Calculated properties

Sc9Al9S2N16 (P3), close pair by PBE -> calculated largest gap near E_F 1.629 eV, calculated E_LUMO − E_HOMO 0.547 eV
ScCoSi (010) (Pnma, #62), 6.0 Å film by r2SCAN -> density of states within about 0.2 eV of the Fermi energy 0.609 states/eV per atom
SiP2 (Pbam), sheet, 1 layer by PBE+D3(BJ) -> cleaving energy 0.44 J/m2
Zr (Fm-3m), (111) surface, 12.9 Å film by r2SCAN -> calculated energy gap 0.00 eV; vs experimental value: bulk Zr (P63/mmc): band gap = 0 eV (a metal, no gap)